Calculated properties

[PBEsol] SrNbO₃ in Pnma: density = 5.885 g cm⁻³, nearest-neighbor distance averaged over all atoms = 2.141 Å, a = 5.667 Å, b = 8.027 Å, lattice parameter c = 5.671 Å, Nb–neighbour distance averaged over the 6 closest atoms = 2.017 Å [measured: a = 5.689 Å (orthorhombic perovskite, powder, a, setting, diffraction, on the paper's own axes)]
[MACE-MPA-0 (machine-learned potential)] TiNb₂N₃ in P2₁/m, substitutional vanadium on the titanium site, 1 of 4 replaced: substitution energy = 1.9 eV
[PBEsol] LiCdGa₂ in P2/m, neutral missing lithium atom (site 2 of 2), 24-atom supercell, elemental reference states: E_f = 0.8 eV
[r2SCAN] Cr₂MoS₆ in C2/m: magnetization M = 0.4 Bohr magnetons per atom
[optB88-vdW] HfZrTiN₃ in P3m1: average DOS within approximately ±0.4 eV of the Fermi level = 0.355 states/eV per atom
[r2SCAN+D3(BJ)] In2PAs in R-3m, Si substituting for As, 25% Si: average DOS within approximately ±0.4 eV of the Fermi level = 0.424 states/eV per atom
[PBE] Na₂LiF₃ in P-3m1, (10-10) surface, 8.2-Å-thick slab: E_surf = 0.6 J/m2
[PBEsol] Na₂MnN₂ in P-3m1, (11-20) surface, 7.4-Å-thick slab: magnetization M = 0.3 Bohr magnetons per atom
[PBE] InGa₂As₂Sb in Cm, neutral missing indium atom, biaxially strained by -1% in the (001) plane (ordered-cell indices), supercell of 30 atoms: computed energy gap between occupied and unoccupied states = 0.000 eV
[r2SCAN] LiNbO₃ (lithium niobate) in C2/c: Li–neighbour distance averaged over the 4 closest atoms = 2.063 Å
[PBEsol] AuBr, Se substituting for Br in a sheet, 1 in 18 (remark: doubtful): M_tot per cell = 0.497 Bohr magnetons, maximum spin magnetic moment on a single atom = 0.145 Bohr magnetons
[PBEsol] AgZr₂ in I4/mmm, (001) surface, 18.2-Å-thick slab: E_surf = 2.4 J/m2
[PBE0@PBE] ZnSe, (10-10) film, about 10 Å thick: computed minimum direct energy gap = 3.348 eV
[LDA] W₂GeSi₃ in Amm2 (remark: doubtful: it includes the strain energy of another functional's geometry): formation enthalpy = -0.3 eV atom⁻¹
[PBEsol] PtPdSi2 in P21/m, (010) surface, 7.2 Å film: average DOS within approximately ±0.2 eV of the Fermi level = 0.354 states/eV per atom
[PBEsol] Fe₂CoNi in P4/mmm: a = 2.874 Å, lattice parameter c = 5.311 Å, density = 8.677 g cm⁻³
[PET-OMat-S (machine-learned potential)] Fe2TaVO8 in Amm2: V/N = 13 Å³ per atom
[PBE] CdHg₂ZnTe₄ in Pmm2, substitutional indium on the cadmium site, 1 of 4 replaced: a = 4.612 Å, b = 9.255 Å, lattice parameter c = 6.572 Å, doped-site bond distance d_avg, averaged over the 4 nearest neighbours = 2.888 Å, per-atom volume change ΔV/V_0 = 0.811 %
[PBEsol] MoCrAlC in P63mc, neutral Al-on-Mo antisite, 32-atom cell: average outward displacement of the defect's nearest neighbors = -0.024 Å, greatest distance moved by any host atom = 0.077 Å
[r2SCAN+rVV10] NbSSe in R3m, sheet, 1 layer: average DOS within approximately ±0.2 eV of the Fermi level = 0.905 states/eV per atom
[PBEsol] B₄N₃P in Cm, (010) surface, 5.5-Å-thick slab (remark: doubtful: it includes the strain energy of another functional's geometry): E_surf = 0.6 J/m2
[AM05] LaIn₃ in Pm-3m, substitutional barium on the lanthanum site, 1 of 8 replaced: average DOS within approximately ±0.4 eV of the Fermi level = 0.483 states/eV per atom
[PBE] CoCuSbAs in P3m1, (11-20) surface, 7.6-Å-thick slab (remark: doubtful: it includes the strain energy of another functional's geometry): E_surf = 0.9 J/m2
[rev-vdW-DF2] W₃Ge₂Si₄ in Fmm2, (010) surface, 6.9-Å-thick slab: electron work function = 4.6 eV